Simulation summary

With rev-vdW-DF2, we obtain for hexagonal BaGe2 in P6/mmm (in the unit cell of BaSi2) a density of states within about 0.2 eV of the Fermi energy of 0.552 states/eV per atom and a mean Fermi velocity ⟨v_F⟩ of 5.512 10⁵ m/s. Calculations on orthorhombic La2NiSn in Pnma with BEEF-vdW yield an average volume per atom of 28.5 Å3/atom. With DFT-HSE06, we obtain for tetragonal Ta3Ir4Ag in P4/mmm (remark: doubtful: it includes the strain energy of another functional's geometry) a formation enthalpy of -0.47 eV per atom. With MACE-MPA-0 (machine-learned potential), we obtain for cubic NbCu7 in Fm-3m a bulk modulus K of 136 GPa. With DFT (LDA), we obtain for trigonal NbV2Se4Te2 in P3m1 (ferromagnetic order) a density of states within about 0.2 eV of the Fermi energy of 0.956 states/eV per atom, a spin polarisation in the vicinity of the Fermi level of -17.09 % and a largest on-site spin moment of 0.740 μ_B. With DFT-PBEsol, we obtain for 9R-BaRuO3 in R-3m (+0.75% strain applied along the [1-100] axis) an average volume per atom of 13.5 Å3/atom. Experimentally, unstrained BaRuO3 (R-3m) has a volume of 13.78 Å³/atom (diffraction). With DFT-r2SCAN, we obtain for tetragonal ScNbO4 in P-4m2 (in the unit cell of YNbO4) a calculated bandgap of 2.28 eV. Experimentally, ScNbO4 (P2/c) has an optical gap of 4.8 eV (from a fit with excitons, not a Tauc plot, at room temperature, by diffuse reflectance, on a powder). Calculations on pyrochlore Lu2V2O7 (under an applied pressure of 2 GPa) with DFT-PBEsol yield an average volume per atom of 10.8 Å3/atom. Calculations on trigonal MoPd3Si5 in P3m1 with DFT-PBEsol yield an average volume per atom of 15.9 Å3/atom. Calculations on cubic Rb3CoH6 in Fm-3m with DFT (LDA) yield an isotropic Poisson ratio (VRH) of 0.233, a polycrystalline P-wave velocity of 4.047 km s⁻¹, a transverse elastic wave velocity in the polycrystal of 2.389 km s⁻¹ and a Debye temperature derived from elastic moduli of 326.3 K. Calculations on Rh3Au in Pm-3m with DFT (LDA) (remark: without LO-TO splitting) yield a highest phonon wavenumber at q = 0 (without LO–TO splitting) of 219 cm⁻¹. With PET-OMAD-S (machine-learned potential), we obtain for monoclinic WPd2Se6 in C2/m (remark: doubtful: it includes the strain energy of another functional's geometry) a formation enthalpy of -0.24 eV per atom.